compound	space group	case	theory	remark	average ε∞	n∞ (orientational average)	expt.
triclinic ZrSnI4Cl2	P-1	-	r2SCAN meta-GGA	-	6.303	2.511	-
Ga2BP3	Cmc21	-	GGA-PBEsol	-	10.98	3.313	-
rhombohedral LaAlO3	R-3c	+0.75% shear strain between [1-100] and [11-20]	r2SCAN meta-GGA	-	4.397	2.097	unstrained LaAlO3 (R-3c): refractive index = 2 (single crystal, at 611 nm); unstrained LaAlO3 (perovskite, R-3c): electronic permittivity = 4.51 (single crystal, FTIR reflectivity with factorized TO-LO fit)
RaTe2	C2/c	-	r2SCAN meta-GGA	doubtful	9.705	3.115	-